PBEsol+D3(BJ) predicts that tetragonal AgBGeS4 in I-4 has a V/N of 18.8 Å3/atom.
LDA gives trigonal WSnPtS6 in P3m1 (with the lattice vectors of VSnPtS6) an electronic DOS in a window of about ±0.2 eV centered on the Fermi energy of 0.195 states/eV per atom.
PBEsol+DMFT predicts that orthorhombic Fe3Co3Pd2 in Fmmm has a largest paramagnetic-state d-shell local moment at long times of 2.394 Bohr magnetons and a max. d-shell μ_inst of 2.686 Bohr magnetons.
CAM-B3LYP gives trigonal Sn2GeSSe5 in P3m1 a calculated minimum direct energy gap of 3.548 eV.
Measurements on unstrained Ba2YNbO6 (Fm-3m) find a volume of 14.99 Å³/atom (diffraction). r2SCAN gives Ba2YNbO6 in Fm-3m (+1.6% biaxial strain in the (001) plane) a V/N of 15.5 Å3/atom.
SevenNet-0 (machine-learned potential) gives W2GaC in P63/mmc an enthalpy of formation of -0.06 eV/atom.
HSE06 predicts that trigonal BaScPd2Sb2 in P-3m1 has a calculated bandgap energy of 0.00 eV.
r2SCAN predicts that hexagonal Ni2Cu2InBi in P-6m2 has a V/N of 15.1 Å3/atom.
HSE06 predicts that Zr6FeCd5 in Immm (at 4 GPa) has a calculated bandgap energy of 0.00 eV.
PET-MAD-S 1.6 (machine-learned potential) predicts that rhombohedral sulfur(VI) oxide (SO3) in R-3c has an elastic tensor component C44 of 283.4 GPa, a Poisson's ratio (Voigt–Reuss–Hill average) of 0.101, a polycrystalline longitudinal elastic wave velocity vl of 10.82 km/s, a transverse acoustic velocity vT in polycrystalline form of 7.206 km/s and a θD from elastic constants of 1191 K.
In the lab, BeSe (zincblende, F-43m) shows a smallest direct gap of 5.5 eV (direct gap at zone centre). TPSSh predicts that wurtzite beryllium selenide in P63mc has a calculated minimum direct energy gap of 4.931 eV.
MACE-MPA-0 (machine-learned potential) predicts that tetragonal ScPt5P in P4/mmm (remark: without LO-TO splitting) has a highest Γ-point phonon frequency of 338 1/cm.
r²SCAN+D3(BJ) gives monoclinic TlSeS in P21/c (at 1.5 GPa) a calculated minimum direct energy gap of 1.055 eV.
GAM predicts that tetragonal Fe8Sn in I4/mmm (remark: doubtful: it includes the strain energy of another functional's geometry) has an enthalpy of formation of 0.13 eV/atom.
r2SCAN gives tetragonal Sr2FeTaO6 in P4/mmm (+3% biaxial strain in (001), no Poisson relaxation) a magnetic moment per atom of 0.49 μB per atom.
r2SCAN predicts that Sb3Ga3N5As in P3m1 (on the lattice of In3Ga3N5As) has an average nearest-neighbour interatomic distance of 2.086 angstrom and a ⟨d⟩ from the Sb site to its 4 NNs of 2.243 angstrom.
r2SCAN gives Ca2PdPt5Al4 in Cmmm (remark: doubtful) an electronic DOS in a window of about ±0.4 eV centered on the Fermi energy of 0.251 states/eV per atom.
rigid-ion Morse (force field) predicts that trigonal TiSn2O6 in P-31m (P-31m ordering, 33% unlike pairs) has a V/N of 11.4 Å3/atom.
AM05 predicts that orthorhombic Pt3CuAl4 in Pmmm has an enthalpy of formation of -0.78 eV/atom.
r2SCAN gives tetragonal In2CS in I-42d a conduction-band effective mass of 0.09 mₑ.
HSE03 gives Nb4W5 in I4/mmm (+1.2% uniaxial strain along [110]) a calculated bandgap energy of 0.00 eV.
HSEsol+SOC predicts that tetragonal AgInGa5 in P4/mmm ((110)-plane biaxial strain: +1.2%) has an electronic DOS in a window of about ±0.2 eV centered on the Fermi energy of 0.254 states/eV per atom and an average in-plane stress (σxx + σyy)/2 (tensile > 0) of 0.425 GPa.
B3PW91 predicts that trigonal YScCu2O4 in P-3m1 ((0001)-plane biaxial strain: -3.6%) has a calculated minimum direct energy gap of 4.166 eV.
HSE06 gives trigonal NbCr3Al2C2 in P3m1 (remark: without LO-TO splitting) a highest Γ-point phonon frequency of 713 1/cm.
LC-ωPBE predicts that orthorhombic GaAl4As4Sb in Imm2 (remark: doubtful: the k-mesh, or the interpolation on it, may be too coarse) has a calculated bandgap energy of 7.29 eV.
EAM (force field) gives CoAg in R-3m (+1.6% biaxial strain in the (0001) plane) a strain energy per atom of 5.830 meV per atom and an average in-plane stress (σxx + σyy)/2 (tensile > 0) of 3.956 GPa.
WC predicts that tetragonal SrFeAlSe4 in P4/nbm (at 2 GPa) has a magnetic moment per atom of 0.64 μB per atom.
HSE06 predicts that monoclinic Ba2Ge2AsP3 in C2 (uniaxial [001] strain of +1.6%) has a calculated minimum direct energy gap of 1.369 eV, a strain energy per atom of 1.620 meV per atom and a σ (uniaxial, tension positive) of 1.247 GPa.
r2SCAN predicts that monoclinic BaTi2TlO6 in Cm has an enthalpy of formation of -2.69 eV/atom.
r2SCAN predicts that tetragonal Ba2Pt4GeSb3 in P-4m2 has an enthalpy of formation of -0.88 eV/atom.
PBEsol predicts that orthorhombic Sr2Cr3O3S2 in Pbam has an electronic DOS in a window of about ±0.4 eV centered on the Fermi energy of 0.348 states/eV per atom, a spin polarization ratio near the Fermi energy of 19.02 % and a largest atomic spin magnetic moment of 3.481 Bohr magnetons.
HSE12s gives Sc8ZrN6 in R-3 (at 1.5 GPa) an electronic DOS in a window of about ±0.4 eV centered on the Fermi energy of 0.288 states/eV per atom.